DFT results

## calcium nickel nitride (CaNiN) in No. 123, -0.8% uniaxial strain along [001]
mTASK results
N(E) within ~0.2 eV of E_F: 0.419 states/eV per atom
Fermi-surface average of v_F: 5.460 10⁵ m/s

## permingeatite (Cu3SbSe4), +2% uniaxial strain along [001], other dimensions held
hybrid DFT (HSE06) results
computed bandgap energy: 0.00 eV
observed: unstrained Cu3SbSe4 (I-42m): band gap = 0.31 eV

## CsRbAgAs in P21/m, on the lattice of CsRbAgSb
TASK results
remark: doubtful
effective mass of electrons: 0.58 m0

## dihafnium silicide (Hf2Si) in No. 62
DFT-PBEsol results
polycrystalline transverse sound velocity: 2.325 km s⁻¹
elastic Debye temperature θ_D: 292.5 K

## silver tetracyanoborate (AgBC4N4) in No. 215
hybrid DFT (HSE06) results
remark: doubtful
hole effective mass m_h* harmonically averaged over directions: 5.077 m0

## In3ScMg2 in No. 65
DFT (r2SCAN) results
V/N: 22.1 Å^3/atom

## Ge4Zn2O4Br3Cl in P1, at 2 GPa
r²SCANh results
computed bandgap energy: 3.16 eV

## Ti3S2Te4 in No. 156
rev-vdW-DF2 results
formation energy: -0.97 eV/atom

## Co3Sc6AsP2 in No. 5
r²SCAN+SOC results
N(E) within ~0.4 eV of E_F: 0.657 states/eV per atom

## Co7Cu in Fm-3m, on the lattice of Pd7Cu
BEEF-vdW results
elastic constant C44: 29.70 GPa
largest single-site spin moment (m_max): 1.949 Bohr magnetons
Hill-averaged Poisson ratio: 0.114
longitudinal acoustic velocity (polycrystalline average): 2.433 km s⁻¹
polycrystalline transverse sound velocity: 1.607 km s⁻¹
elastic Debye temperature θ_D: 210.5 K

## In2CuCo2 in No. 139, -2.4% uniaxial strain along [100]
PBEsol+DMFT results
largest screened d-shell local moment in the paramagnetic phase: 0.969 Bohr magnetons
highest instantaneous on-site magnetic moment of the d electrons: 1.607 Bohr magnetons
mass enhancement factor: 2.979

## X2-yttrium orthosilicate in No. 15, +1.5% biaxial strain in the (010) plane
DFT (r2SCAN) results
remark: doubtful
hole effective mass m_h* harmonically averaged over directions: 2.006 m0

## Au6PdCr in No. 12
DFT-PBEsol results
computed bandgap energy: 0.00 eV

## YNiSb in F-43m
DFT (r2SCAN) results
incompressibility: 98 GPa

## SnHfS2Se2 in No. 12
hybrid DFT (HSE06) results
remark: doubtful: it includes the strain energy of another functional's geometry
formation energy: -0.94 eV/atom

## ScHfP2 in P4/mmm
PET-OMAD-S (machine-learned potential) results
remark: without LO-TO splitting
highest optical phonon frequency at Γ: 365 cm^-1

## ZnSbP in R3m, on the lattice of HgSbP
LDA (VWN) results
N(E) within ~0.2 eV of E_F: 0.379 states/eV per atom
Fermi-surface average of v_F: 6.702 10⁵ m/s

## RuZrTi2N4 in No. 187
MS-PBEl results
formation energy: -0.73 eV/atom

## IrWO4 in No. 65
DFT (r2SCAN) results
V/N: 11.1 Å^3/atom

## Mg3CdSe4 in No. 121
WC results
remark: doubtful: it includes the strain energy of another functional's geometry
formation energy: -1.06 eV/atom

## TiMo4 in I4/m
DFT (LDA) results
N(E) within ~0.2 eV of E_F: 0.596 states/eV per atom

## SnAgRhHf in No. 216
RPA@r²SCAN results
formation energy: -0.42 eV/atom

## V2CoAl in Immm
PET-OMat-S (machine-learned potential) results
modulus of rigidity (Hill average): 95.17 GPa
Young's modulus (Voigt–Reuss–Hill average): 242.3 GPa
Hill-averaged Poisson ratio: 0.273
longitudinal acoustic velocity (polycrystalline average): 7.019 km s⁻¹
polycrystalline transverse sound velocity: 3.921 km s⁻¹
elastic Debye temperature θ_D: 558.6 K

## TiGeO4 in I-4m2
rigid-ion Morse (force field) results
elastic constant C44: 91.50 GPa
Hill-averaged Poisson ratio: 0.310
longitudinal acoustic velocity (polycrystalline average): 8.430 km s⁻¹
polycrystalline transverse sound velocity: 4.424 km s⁻¹
elastic Debye temperature θ_D: 666.6 K

## Mn2GeSe4 in No. 121, -0.8% uniaxial strain along [001]
DFT-PBEsol results
unit-cell edge length a: 5.546 Å
c: 10.90 Å
volumetric mass density: 4.935 g cm⁻³
mean nearest-neighbor separation: 2.410 Å
smallest first-neighbour distance of germanium: 2.395 Å
longest center-to-vertex distance in the Ge coordination polyhedron: 2.395 Å
observed: unstrained Mn2GeSe4 (orthorhombic): density = 5.062 g/cm³ (X-ray density from lattice parameters)

## LaClAt2 in R3m, +1% biaxial strain in the (0001) plane
r²SCAN+D3(BJ) results
computed bandgap energy: 2.27 eV

## ZnCdAu2 in No. 123, started as P4/mmm
hybrid DFT (HSE06) results
N(E) within ~0.2 eV of E_F: 0.189 states/eV per atom
Fermi-surface average of v_F: 15.58 10⁵ m/s

## AuLaSe in No. 129
DFT (LDA) results
computed minimum vertical band gap: 1.136 eV

## NbTaCr2C4 in No. 10
DFT (r2SCAN) results
magnetic moment per atom: 0.57 μB/atom

## barium thiosilicate (Ba2SiS4) in No. 40, on the lattice of Sr2SiS4
DSH results
computed minimum vertical band gap: 4.765 eV

## CNH6F in No. 160
DFT (r2SCAN) results
remark: doubtful
hole effective mass m_h* harmonically averaged over directions: 3.714 m0

## Ti4HfN5 in No. 71, +0.5% uniaxial strain along [010]
PET-OMat-S (machine-learned potential) results
V/N: 10.1 Å^3/atom